Simulation summary

crystal; space group; system; theory; remark; result; experimental value
cobalt nickel silicide (CoNiSi2); Pmc2_1, #26; (010) facet, 17.5 Å film; DFT (LDA); doubtful: it includes the strain energy of another functional's geometry; surface energy σ 3.4 J/m²; -
ordered Sn0.5Ge0.5O2; P-42_1m, #113; (001) facet, 12.2 Å film; PBE+D3(BJ); -; electron affinity 5.9 eV; -
Cd3HgS4; Pm; -; DFT-HSE06; -; computed electronic band gap 1.4 eV; -
B1 AlN; -; -; PW91; -; atomic volume 8 Å³/atom; AlN (P63mc): volume = 10.43 Å³/atom (diffraction)